Calculated properties

When In5ScLu4 in No. 123 is calculated with PBEsol, the volume is 23 Å³/atom.
Experimentally, Sr2CuO2Cl2 (I4/mmm) has a volume of 17.63 Å³/atom (diffraction). We ran rev-vdW-DF2 on Sr2CuO2Cl2 (SCOC) in No. 139 and found that its volume is 18 Å³/atom.